DFT results

- ZnTe [F-43m]: HSE06@PBE theoretical smallest valence-to-conduction band gap at the same k-point 2.474 eV; vs expt.: band gap = 2.26 eV (298 K)
- orthorhombic ZnHgF4(100) surface [Cmmm], 14.0 Å thick film: PBEsol+D3(BJ) theoretical smallest valence-to-conduction band gap at the same k-point 1.863 eV
- rhombohedral RbCsI2(11-20) surface [R-3m], 10.8 Å thick film: HSE06@PBE theoretical smallest valence-to-conduction band gap at the same k-point 4.325 eV
- monoclinic SnGeS2(010) surface [Cm], 5.8 Å thick film: r2SCAN theoretical smallest valence-to-conduction band gap at the same k-point 0.466 eV
- monoclinic Ga2O3(100) surface, 17.9 Å thick film: GLLB-SC theoretical smallest valence-to-conduction band gap at the same k-point 4.600 eV; vs expt.: bulk Ga2O3 (β, C2/m): smallest direct gap = 4.9 eV (ARPES)
- MgZn3O4 [Amm2], (010) surface, 11.7 Å film: PBEsol (remark: doubtful: the gap is so narrow that the bands may be crossed or inverted) theoretical smallest valence-to-conduction band gap at the same k-point 0.099 eV; vs expt.: MgZn3O4 (alloy, P63mc): band gap = 3.83 eV (film, optical absorption)
- Bi4S3Te3 [C2/m], sheet, 2 layers: r²SCAN+D4 theoretical smallest valence-to-conduction band gap at the same k-point 0.302 eV; vs expt.: bulk Bi2Te1.5S1.5 (alloy, R-3m): band gap = 0.2 eV (ARPES at 10-80 K)
- BiSbSe2Te [R3m], sheet, 2 layers: HSE06@PBE theoretical smallest valence-to-conduction band gap at the same k-point 0.965 eV; vs expt.: bulk BiSbSe2Te (alloy, R-3m): band gap = 0.26 eV (5 K, onset of infrared transmittance)
- tetragonal ZrO2(100) surface [P42/nmc], 7.2 Å thick film: r2SCAN theoretical smallest valence-to-conduction band gap at the same k-point 4.015 eV; vs expt.: ZrO2 (tetragonal, P42/nmc): smallest direct gap = 5.87 eV (film, nanostructure, 5 nm layers in Al2O3 nanolaminate, Al2O3 absorption subtracted, optical transmission and reflection)
- argutite (GeO2), (100) surface, 11.1 Å thick film: HSE06@PBE theoretical smallest valence-to-conduction band gap at the same k-point 3.838 eV; vs expt.: bulk GeO2 (rutile, P42/mnm): band gap = 4.6 eV (single crystal, spectroscopic ellipsometry)
- SrF2, slab model of the (110) surface, approximately 8 Å thick, with Pb on the outermost Sr sites: r²SCAN+SOC theoretical smallest valence-to-conduction band gap at the same k-point 5.117 eV
- orthorhombic perovskite TiCaO3: PBEsol theoretical smallest valence-to-conduction band gap at the same k-point 2.401 eV; vs expt.: smallest direct gap = 3.5 eV (orthorhombic perovskite, Gamma-Gamma, approximate)
- alpha-As2Te3(100) surface, 13.9 Å thick film: HSE06@PBE theoretical smallest valence-to-conduction band gap at the same k-point 0.964 eV; vs expt.: bulk As2Te3 (monoclinic, C2/m): band gap = 1.0 eV (0 K)
- wurtzite CdSe(10-10) surface, 7.4 Å thick film: HSEsol theoretical smallest valence-to-conduction band gap at the same k-point 2.215 eV; vs expt.: bulk CdSe (wurtzite, P63mc): band gap = 1.75 eV (300 K)
- zinc blende SiGe(110) surface, 11.9 Å thick hydrogen-passivated film: HSEsol theoretical smallest valence-to-conduction band gap at the same k-point 1.579 eV
- orthorhombic GeSiO4(110) surface [C2221], 10.0 Å thick film: revTPSS theoretical smallest valence-to-conduction band gap at the same k-point 4.069 eV
- rhombohedral Sn2AuIrZr2(11-20) surface [R3m], 9.0 Å thick film: HSE06 theoretical smallest valence-to-conduction band gap at the same k-point 0.156 eV
- orthorhombic HfSrO3(001) surface [Pnma], 11.5 Å thick film: PBE theoretical smallest valence-to-conduction band gap at the same k-point 3.715 eV; vs expt.: HfSrO3 (Pnma): band gap = 6.1 eV (film, spectroscopic ellipsometry)
- orthorhombic perovskite ZnNaF3(001) surface, 8.1 Å thick film: HSE06@PBE theoretical smallest valence-to-conduction band gap at the same k-point 6.123 eV
- cubic HfSiO4(110) surface [F-43m], 5.8 Å thick film: PBEsol theoretical smallest valence-to-conduction band gap at the same k-point 0.955 eV
- trigonal Cd2CaP2(11-20) surface [P-3m1], 8.6 Å thick film: PBE+D3(BJ) theoretical smallest valence-to-conduction band gap at the same k-point 0.694 eV; vs expt.: bulk Cd2CaP2 (P-3m1): band gap = 1.58 eV (powder, photoluminescence)
- hexagonal CaFCl [P63/mmc]: PBE theoretical smallest valence-to-conduction band gap at the same k-point 5.541 eV
- rock salt AgCl(001) surface, 8.2 Å thick film: TPSS theoretical smallest valence-to-conduction band gap at the same k-point 2.666 eV; vs expt.: bulk AgCl (Fm-3m): smallest direct gap = 5.1 eV (roughly, at an unstated temperature, from the absorption edge)
- orthorhombic HfNCl [Pmmn]: LDA theoretical smallest valence-to-conduction band gap at the same k-point 1.998 eV; vs expt.: HfNCl (R-3m): smallest direct gap = 4.0 eV (powder, optical spectroscopy)
- rutile HfO2: PW91 theoretical smallest valence-to-conduction band gap at the same k-point 3.864 eV; vs expt.: HfO2 (monoclinic, P21/c): smallest direct gap = 5.61 eV (powder, 300 K, diffuse reflectance)
- monoclinic TaLaBa2O6 [C2/m]: PBEsol theoretical smallest valence-to-conduction band gap at the same k-point 3.745 eV
- CdI2-type MgBr2, nanosheet, 1L: PBE+D3 theoretical smallest valence-to-conduction band gap at the same k-point 5.130 eV; vs expt.: bulk MgBr2 (P-3m1): band gap = 8.2 eV
- TiO2 (anatase): WC theoretical smallest valence-to-conduction band gap at the same k-point 2.391 eV; vs expt.: smallest direct gap = 3.5 eV (anatase)
- hexagonal WS2 [P63/mmc], nanosheet, 1L: LDA theoretical smallest valence-to-conduction band gap at the same k-point 1.912 eV; vs expt.: bulk WS2 (P63/mmc): smallest direct gap = 2.0 eV (300 K, A exciton transition energy, exciton binding not added)
- Ta2O5 [Pmmn]: PBEsol theoretical smallest valence-to-conduction band gap at the same k-point 3.083 eV; vs expt.: Ta2O5 (Amm2): band gap = 4.0 eV (powder, diffuse reflectance)
- rhombohedral In2TeSe [R3m], nanosheet, N = 3 layers: r²SCAN+D3(BJ) theoretical smallest valence-to-conduction band gap at the same k-point 0.921 eV
- beta-BeO(001) surface, 9.4 Å thick film: HSEsol theoretical smallest valence-to-conduction band gap at the same k-point 6.995 eV; vs expt.: bulk BeO (wurtzite, P63mc): band gap = 10.6 eV